First-principles data

K$_2$AgF$_4$ (space group C2/m) by GGA-PBE => formation energy -2.04 eV/atom
ZrSnAs2I2 (space group P2/m), +3% biaxial strain in the (100) plane, other dimensions held by LDA => calculated band gap 0.00 eV
SrAl$_2$TiO$_6$ (space group R32) by rigid-ion Morse (force field) => lowest optical phonon at the zone centre (negative if imaginary) -208.7 cm⁻¹
Ge2SSe (space group Pmn21) by LDA => volume 20.5 Å³/atom
wurtzite AlP (space group P6$_3$mc) by HSE03 => calculated band gap 2.50 eV; vs experiment: AlP (F-43m): band gap 2.43 eV
Ti$_2$S (space group P$\bar{3}$m1) by GGA-PBE (remark: doubtful: it includes the strain energy of another functional's geometry) => formation energy -0.95 eV/atom
Hg2SSe (space group P3m1) by GGA-PBE (remark: without LO-TO splitting) => highest zone-center phonon frequency 226 cm-1
Mg$_5$Se$_2$Te$_3$ (space group R3m) by PET-MAD-S 1.6 (machine-learned potential) => lowest optical phonon at the zone centre (negative if imaginary) 28.62 cm⁻¹
GaAlAsSb (space group Pmm2) by SevenNet-0 (machine-learned potential) (remark: without LO-TO splitting) => highest zone-center phonon frequency 302 cm-1
YAgMg (space group P-62m) by PET-MAD-S 1.6 (machine-learned potential) => shear modulus (Hill average) 14.82 GPa, Young's modulus (Hill average) 40.49 GPa, elastic constant C11 67.39 GPa, elastic constant C12 48.51 GPa, elastic constant C13 42.81 GPa, elastic constant C33 54.78 GPa
InP by GGA-PBE => volume 26.5 Å³/atom; vs experiment: volume 25.27 Å³/atom (diffraction)
Cd2Sn (space group P63/mmc), at 6 GPa by GGA-PBEsol => volume 21.7 Å³/atom
InGaAs2 (space group P3m1) by GGA-PBEsol => volume 25.4 Å³/atom
TaSSe (space group P6$_3$mc) by r²SCAN => density of states within about 0.2 eV of the Fermi level 0.766 states/eV per atom
SnSiO4 (space group P321) by GGA-PBEsol => mean electron effective mass 0.50 m_e
Cd$_3$HgS$_3$Se (space group Pm), +3% uniaxial strain along [001] by Stillinger-Weber (force field) => energy relative to the unstrained cell 6.267 meV/atom, uniaxial stress, positive in tension 2.617 GPa
beta-Sn by GGA-PBE => lattice constant a 5.915 Å, lattice constant c 3.220 Å, density 6.999 g/cm³, mean distance to the nearest neighbour 3.065 Å; vs experiment: a = 5.83, c = 3.18 Å (bct, 293 K), density 7.31 g/cm³ (white tin (tetragonal))
CaCuAlSb$_2$ (space group P3m1), -0.75% biaxial strain in the (0001) plane by r²SCAN => density of states within about 0.2 eV of the Fermi level 0.070 states/eV per atom
TlMnF$_3$ (space group Pm$\bar{3}$m), on the lattice of KMnF3 by GGA-PBE => mean distance to the nearest neighbour 2.300 Å, mean distance from the Tl site to its 12 nearest neighbours 3.004 Å
Nb$_4$AsP$_3$ (space group Cm), +1.6% biaxial strain in the (100) plane by GGA-PBE => energy relative to the unstrained cell 8.619 meV/atom, mean in-plane stress, positive in tension 5.421 GPa
W2MoSi6 (space group C222), +1.5% biaxial strain in the (001) plane by GGA-PBEsol => volume 13.6 Å³/atom
2H-SiC (space group P6$_3$mc), -1.5% uniaxial strain along [11-20], other dimensions held by EDIP (force field) => lowest optical phonon at the zone centre (negative if imaginary) 307.9 cm⁻¹
WMoO$_6$ (space group P2$_1$/m), +0.75% biaxial strain in the (001) plane by rev-vdW-DF2 => longest distance from O to its first shell of neighbours 2.065 Å, strain normal to the (001) plane -1.130 %
ZrMoRu$_2$N$_2$ (space group P4mm), at 4 GPa by LDA => lattice constant a 2.952 Å, lattice constant c 8.338 Å, density 9.540 g/cm³, mean distance to the nearest neighbour 2.047 Å, shortest distance from Zr to its first shell of neighbours 2.134 Å, longest distance from Zr to its first shell of neighbours 2.134 Å
InBAs2 (space group P3m1) by GGA-PBEsol => density of states within about 0.2 eV of the Fermi level 0.182 states/eV per atom
Pb$_6$SSe$_5$ (space group P2/m) by PBE0 => calculated band gap 1.51 eV
Ti$_2$HgC$_2$ (space group P4mm) by GGA-PBE (remark: without LO-TO splitting) => highest zone-center phonon frequency 595 cm-1
CdO, 2D slab by SCAN => ionization energy 4.67 eV
Sr2Ga3Al5 (space group P2), -3.6% uniaxial strain along [001] by GGA-PBEsol => volume 21.0 Å³/atom
B1 PbTe, +0.75% uniaxial strain along [111] by GGA-PBE => volume 35.5 Å³/atom; vs experiment: unstrained PbTe (Fm-3m): volume 33.36 Å³/atom (120 K, diffraction)
IrSn$_2$ (space group Fm$\bar{3}$m) by MS2 => calculated band gap 0.00 eV; vs experiment: band gap 0 eV (a metal, no gap)
Ti$_3$VO$_8$ (space group P$\bar{4}$m2), +1.6% uniaxial strain along [001] by LDA+U => largest spin moment on one atom 1.103 μB